Calculated properties

[LDA] full-Heusler AlCo2Mn: near-Fermi-level density of states (DOS, window half-width ≈ 0.2 eV) = 0.527 states/eV per atom, mean magnitude of the group velocity on the Fermi surface = 1.497 10⁵ m/s, spin polarisation of the electronic states near the Fermi level = 87.48 %, largest on-site spin moment = 2.518 μ_B
[LDA] tetragonal Ta4RhAl intermetallic (space group I422): near-Fermi-level density of states (DOS, window half-width ≈ 0.2 eV) = 0.896 states/eV per atom
[PBEsol] tetragonal Cu5Zn4In intermetallic (space group P4/mmm), +1.6% uniaxial strain parallel to [110]: near-Fermi-level density of states (DOS, window half-width ≈ 0.2 eV) = 0.235 states/eV per atom, applied uniaxial stress (σ > 0 for tension) = 1.591 GPa
[HSE06+D3(BJ)] trigonal ZrHf2SeTe5 (space group P3m1): near-Fermi-level density of states (DOS, window half-width ≈ 0.2 eV) = 0.114 states/eV per atom
[HSE06] rhombohedral copper indium selenide (space group R-3m): near-Fermi-level density of states (DOS, window half-width ≈ 0.2 eV) = 0.248 states/eV per atom, mean magnitude of the group velocity on the Fermi surface = 3.830 10⁵ m/s
[mTASK] hexagonal Ti5Ta intermetallic (space group P-62m), +2.4% uniaxial strain parallel to [0001]: near-Fermi-level density of states (DOS, window half-width ≈ 0.2 eV) = 1.218 states/eV per atom
[r2SCAN] orthorhombic Si4CSn3 (space group Pmm2), (001) plane strained biaxially by -2%: near-Fermi-level density of states (DOS, window half-width ≈ 0.2 eV) = 0.125 states/eV per atom, elastic strain energy = 7.300 meV per atom, direction-averaged in-plane stress σ_ip (positive for tension) = -2.715 GPa
[PBEsol] monoclinic Ni7Cu3 intermetallic (space group C2/m): near-Fermi-level density of states (DOS, window half-width ≈ 0.2 eV) = 1.213 states/eV per atom, spin polarisation of the electronic states near the Fermi level = -58.83 %, largest on-site spin moment = 0.463 μ_B
[HSE06] rhombohedral aluminium (space group R-3m): near-Fermi-level density of states (DOS, window half-width ≈ 0.2 eV) = 0.362 states/eV per atom, mean magnitude of the group velocity on the Fermi surface = 13.64 10⁵ m/s
[LDA] hexagonal SrCuSb (strontium copper antimonide) (space group P63/mmc): near-Fermi-level density of states (DOS, window half-width ≈ 0.2 eV) = 0.164 states/eV per atom
[PBEsol] tetragonal BaVP2 (barium vanadium phosphide) (space group P4/nmm): near-Fermi-level density of states (DOS, window half-width ≈ 0.2 eV) = 0.775 states/eV per atom, spin polarisation of the electronic states near the Fermi level = 18.25 %, largest on-site spin moment = 0.290 μ_B
[r2SCAN] MnFe4Co4Ni (space group P4mm): near-Fermi-level density of states (DOS, window half-width ≈ 0.2 eV) = 0.841 states/eV per atom, spin polarisation of the electronic states near the Fermi level = -57.71 %, largest on-site spin moment = 3.099 μ_B
[PBEsol] TaSi2 (space group Cmcm): near-Fermi-level density of states (DOS, window half-width ≈ 0.2 eV) = 0.422 states/eV per atom, Voigt–Reuss–Hill shear modulus = 69.25 GPa, aggregate Young's modulus Y (VRH) = 183.0 GPa, ν_H = 0.322, speed of sound (longitudinal, polycrystalline) = 5.437 km/s, polycrystalline transverse sound velocity = 2.788 km/s; vs lab value: TaSi2 (P6422): shear modulus 151 GPa (295 K, resonant ultrasound spectroscopy), Young's modulus 359 GPa (295 K, resonant ultrasound spectroscopy), Poisson's ratio 0.19 (295 K, resonant ultrasound spectroscopy)
[PBEsol+SOC] monoclinic Sc3S4 (scandium sulfide) (space group C2/m): near-Fermi-level density of states (DOS, window half-width ≈ 0.2 eV) = 0.305 states/eV per atom
[HSE12s] tetragonal RhTi, +4.5% shear deformation between [100] and [001]: near-Fermi-level density of states (DOS, window half-width ≈ 0.2 eV) = 0.771 states/eV per atom, mean magnitude of the group velocity on the Fermi surface = 5.745 10⁵ m/s
[SCAN] L12 NbCo3 (space group Pm-3m): near-Fermi-level density of states (DOS, window half-width ≈ 0.2 eV) = 0.696 states/eV per atom, mean magnitude of the group velocity on the Fermi surface = 3.047 10⁵ m/s